According to r²SCAN, Sr2Zn5Al3 (P-4m2) has an intraband plasma frequency of 5.06 eV, a √⟨v_F²⟩ of 6.95 ×10⁵ m/s, a resistivity–mean free path product (ρλ) of 14.1 ×10⁻¹⁶ Ω m², a lowest Drude plasma frequency of 4.33 eV, a maximum plasma energy ħω_p of 5.39 eV and a ρ × λ (best axis) of 12.2 ×10⁻¹⁶ Ω m².

At the r²SCAN level, ScTiO (P4/nmm, tetragonal) shows an ε′(633 nm) of -3.6 and an ε″(633 nm) of 9.6.

According to r²SCAN, LiGe (I4_1/amd, tetragonal) has a minimum Li–Li interatomic distance of 2.66 angstrom, a minimum Ge–Ge interatomic distance of 2.68 angstrom and a minimum lithium–germanium bond distance d_min of 2.68 angstrom.

According to r²SCAN, Nb2FeRuSb2 (Pm, monoclinic) has a n(Nb 4d) per atom summed over filled states of 4.2, a mean energy of the filled niobium 4d states measured from the valence band edge of -2.26 eV, a n(Fe 3d) per atom summed over filled states of 7.1, a mean energy of the filled iron 3d states measured from the valence band edge of -1.42 eV, a n(Ru 4d) per atom summed over filled states of 7.5 and a mean energy of the filled ruthenium 4d states measured from the valence band edge of -2.52 eV.

According to r²SCAN, BaIrIn (P2_1/c, monoclinic) has a CIELAB lightness L* of 72, a redness (a*) of 1, a CIELAB b* (+ yellow, − blue) of 3 and a metric chroma C*_ab of 3.

At the r²SCAN level, Ir2CuInB (P4/mmm, tetragonal) shows a σ_abs/V for a small spherical nanoparticle in water at λ = 400–700 nm of 14 μm²/μm³ and a σ_abs/V for a small spherical nanoparticle in water at λ = 700–1350 nm of 6.1 μm²/μm³.

At the r²SCAN level, ScTaO4 (P2_1/c, monoclinic) shows a hole effective mass along b of 2.0 mₑ, an effective mass of holes at an angle of 7° to [10−1] of 2.2 mₑ and an effective mass of holes at an angle of 7° to [101] of 3.0 mₑ.

According to r2SCAN+rVV10, KInGa2I4 (P2/m, monoclinic) has a mean atomic volume of 38.2 Å³ per atom.

According to r²SCAN, ScP5 (P2_1/m, monoclinic) has an elastic tensor component C46 of -2.8 GPa.

At the r²SCAN level, Cu3Ag7 (Cm, monoclinic) shows a mean atomic volume of 15.6 Å³ per atom.

At the r2SCAN+rVV10 level, KGa2Cl7 (Pna2_1, orthorhombic) shows a mean atomic volume of 27.0 Å³ per atom. Measurements on it find a volume of 28.30 Å³/atom (diffraction).

At the r2SCAN+rVV10 level, K2Ta3Cl9 (C2/m) shows an elastic tensor component C46 of -0.6 GPa.

According to r²SCAN, the 193Ir Mössbauer spectrum of Sr2Ir3AuSb4 (P-4m2) has a ⟨δ⟩ relative to Ir metal of -0.37 mm/s.

At the r²SCAN level, Li2PdF4 (P2_1/c, monoclinic) shows an electron effective mass of 12.00 mₑ.

At the r²SCAN level, SrMg11Cu (C2/m, monoclinic) shows an intraband plasma frequency of 4.79 eV, a √⟨v_F²⟩ of 6.59 ×10⁵ m/s, a resistivity–mean free path product (ρλ) of 15.4 ×10⁻¹⁶ Ω m², a lowest Drude plasma frequency of 4.52 eV, a maximum plasma energy ħω_p of 5.24 eV and a ρ × λ (best axis) of 13.7 ×10⁻¹⁶ Ω m².

At the r²SCAN level, K2HgO2 (I4/mmm, tetragonal) shows a Bader volume averaged over K sites of 20.0 Å^3, a Bader volume averaged over Hg sites of 30.7 Å^3 and a Bader volume averaged over O sites of 17.7 Å^3.